Compound & Symmetry & Functional & Bulk modulus [GPa] & experiment \\
\hline
Ti3Cu2 & I4/mmm & r²SCAN & 134 & - \\
Sr₂SiSe₄ & #14 & r2SCAN+rVV10 & 32 & - \\
In₃AlAs₄ & #215 & r2SCAN+rVV10 & 64 & - \\
Pd₂InAl & #123 & r²SCAN & 146 & - \\
eta-W₆Fe₆C & - & r²SCAN & 264 & - \\
CaCu₃Se₃ & #148 & r2SCAN+rVV10 & 58 & - \\
Gd₂Mo₄O₁₅ & #2 & r²SCAN & 63 & - \\
Zr₆AlAs₂ & #189 & r²SCAN & 124 & - \\
Li₂BrCl & #123 & r²SCAN & 31 & - \\
TiMn₁₅Ni₁₆ & #225 & r²SCAN & 154 & - \\
Ba₃V₂O₇ & #139 & r2SCAN+U & 116 & - \\
LaMn₂GeN & #63 & r2SCAN+rVV10 & 100 & - \\
Sb₄Te₃Se₃ & #26 & r2SCAN+rVV10 & 21 & - \\
tungsten & - & r²SCAN & 322 & bulk modulus = 314.5 GPa (polycrystal, adiabatic) \\
CrNi₁₅Sb₄ & #123 & r²SCAN & 188 & - \\
NdDyTe₂ & #166 & r2SCAN+rVV10 & 69 & - \\